Simulation summary

compound	symmetry	system	experiment	method	volume [Å³/atom]
ordered W$_{0.5}$Mo$_{0.5}$Ru$_3$	P-6m2, hexagonal	-	-	MACE-MPA-0 (machine-learned potential)	14
delafossite AlCuO$_2$	R-3m, rhombohedral	-	volume 10.04 Å³/atom (diffraction)	GGA-PBEsol	10
PtRu$_2$	P-62m, hexagonal	-	-	GGA-PBEsol	14
ordered PdNiSi$_{0.5}$Ge$_{1.5}$	Pm, monoclinic	under biaxial strain of +1% in the (001) plane	-	PW91	15
AlB$_3$N$_4$	Imm2, orthorhombic	-	-	PBE+D3(BJ)	10
NiAs-type TiSb	-	uniaxial strain ε = +3% along [0001]	unstrained TiSb (P63/mmc): volume 22.91 Å³/atom (diffraction)	PET-OMat-S (machine-learned potential)	22
Cu$_5$Gd	P6/mmm, hexagonal	under biaxial strain of +2% in the (0001) plane	unstrained Cu5Gd (P6/mmm): volume 14.93 Å³/atom (diffraction)	MACE-MPA-0 (machine-learned potential)	16
Al$_6$N$_5$P	P3m1, trigonal	-	-	r²SCAN	12
TiSiC$_2$	R3m, rhombohedral	-	-	MACE-MPA-0 (machine-learned potential)	12
Cd4HgSe2Te3	Imm2	-1% biaxial strain in the (100) plane	-	GGA-PBE	34
SnNbSr$_2$O$_6$	P4/mmm, tetragonal	-	-	GGA-PBE	14
CdZnSi2O6	R3	+4.5% biaxial strain in the (0001) plane	-	PET-OMat-S (machine-learned potential)	11
rhombohedral perovskite NbKO$_3$	-	-	NbKO3 (P4mm): volume 12.98 Å³/atom (diffraction)	LDA	12
Ni3Cu	I4/mmm	-	-	SevenNet-0 (machine-learned potential)	11
51R-SiC	R3m	+1.5% biaxial strain in the (0001) plane	unstrained SiC (51-layer polytype, R3m): volume 10.34 Å³/atom (diffraction)	Tersoff (force field)	10
ordered Ta$_{0.5}$Nb$_{0.5}$C	P-6m2, hexagonal	at a pressure of 5 GPa	-	PET-OMAD-S (machine-learned potential)	13
MoZrGeSi$_3$	Amm2, orthorhombic	-	-	PET-MAD-S 1.6 (machine-learned potential)	15
rutile-type CoF$_2$	-	under biaxial strain of -3.6% in the (001) plane	unstrained CoF2 (P42/mnm): volume 11.68 Å³/atom (293 K, diffraction)	PBEsol+U	11
SnTiPb$_2$O$_6$	P4mm, tetragonal	uniaxial strain ε = -1.2% along [001]	-	MACE-MPA-0 (machine-learned potential)	14
rutile-type CaCl$_2$	-	-	CaCl2 (Pnnm): volume 28.09 Å³/atom (diffraction)	r²SCAN	29
ScAlO3	C2/m	+3% biaxial strain in the (001) plane	unstrained ScAlO3 (Pnma): volume 9.30 Å³/atom (293 K, diffraction)	rigid-ion Morse (force field)	11
ordered CaSn$_{0.5}$Ge$_{0.5}$F$_4$	P4mm, tetragonal	-	-	r2SCAN+rVV10	14
Mn$_2$GeMoO$_7$	Cm, monoclinic	under biaxial strain of -3% in the (001) plane	-	PET-OMat-S (machine-learned potential)	13
Hg$_2$Au$_{10}$CrMg$_3$	Pmm2, orthorhombic	-	-	GGA-PBE	18